Task: estimate the GGA-PBEsol result for CCaN2 in R-3m.
Answer: lattice constant a 3.657 Å, lattice constant c 14.77 Å, crystal density 2.333 g/cc and mean NN distance 1.536 Å
When it is measured, a = 3.701, c = 14.714 Å (diffraction) and the density is 2.29 g/cm³ (given as specific gravity).

Task: estimate the GGA-PBEsol result for Ni2ScSi2 in I4/mmm.
Answer: lattice constant a 3.776 Å, lattice constant c 9.516 Å, crystal density 5.348 g/cc and mean NN distance 2.382 Å
When it is measured, a = 3.806, c = 9.579 Å (tetragonal).